formula & space group & system & theory & result & experiment \\
\hline
orthorhombic SrZnO2 (strontium zincate) & Pnma & - & derived from HSE06, and from the study of doping limits (r²SCAN, against HSE06's band edges) & separation of the n-type and p-type Fermi-level pinning energies 3.37 eV & - \\
tetragonal ZrZn2Ga(111) surface & P4/mmm & - & r2SCAN meta-GGA & vacuum work function 4.00 eV & - \\
Ca6VO8 & Fm-3m & - & HSE06 hybrid DFT & calculated electronic band gap 3.03 eV & - \\
rhombohedral La2NiMnO6 & R-3 & - & HSE06 hybrid DFT & largest site-resolved magnetic moment 2.68 μ_B; μ_0M_s 0.51 T; min(E_non-FM) − EFM 24 meV per magnetic atom & La2NiMnO6 (double perovskite): ordered moment = 3 μB (ceramic, for Mn, neutron diffraction); La2NiMnO6 (double perovskite, P21/c): saturation moment per atom = 0.496 μB (ceramic, low temperature) \\
tetragonal CdInAlTe4 & I-4 & - & r²SCAN+rVV10 & volume per atom 33.7 Å³ per atom & - \\
hexagonal AlTe (aluminium monotelluride) & P63/mmc & - & the study of doping limits (r²SCAN+rVV10, against HSE06's band edges) & E_pin(p-type) − E_VBM -0.47 eV & - \\
monoclinic K2TeS3 (potassium trithiotellurite) & P21/c & - & r2SCAN meta-GGA & volume per atom 32.2 Å³ per atom & volume = 31.75 Å³/atom (293 K, diffraction) \\
monoclinic AgGaSeS & Cc & - & r²SCAN+rVV10 & theoretical density 5.27 g/cm^3; decomposition energy (negative if stable) 3 meV/atom; E_coh 3.56 eV/atom & - \\
cubic Ti3Zn2O(310) surface & P4132 & - & r2SCAN meta-GGA & vacuum work function 3.87 eV & - \\
hexagonal Y10Sn3Sb3 & P-62m & - & r²SCAN+rVV10 & theoretical density 6.01 g/cm^3; decomposition energy (negative if stable) -2 meV/atom; E_coh 4.90 eV/atom; electronic DOS g(EF) 0.64 per eV per atom & - \\
Co2TiGa & Fm-3m & (110) surface & r2SCAN meta-GGA & vacuum work function 4.47 eV & - \\
Zn3Bi4Sb2 & P-1 & (111) surface & DFT (PBEsol) & surface energy 0.41 J/m2 & - \\
tetragonal Ag16In7GaAl8Se32 & I-4 & - & HSEsol & magnetization M 0.00 μ_B/atom & - \\
monoclinic Mg3TeSe2 & Cc & - & HSE06 hybrid DFT & calculated minimum direct band gap 3.26 eV & - \\
tetragonal Cs2MgBr4 & I4/mmm & - & r²SCAN+rVV10 & modulus of rigidity 7 GPa; Young's modulus 19 GPa & - \\
cubic Ba4Bi3MgO12(411) surface & Im-3m & - & r2SCAN meta-GGA & surface energy 0.87 J/m2 & - \\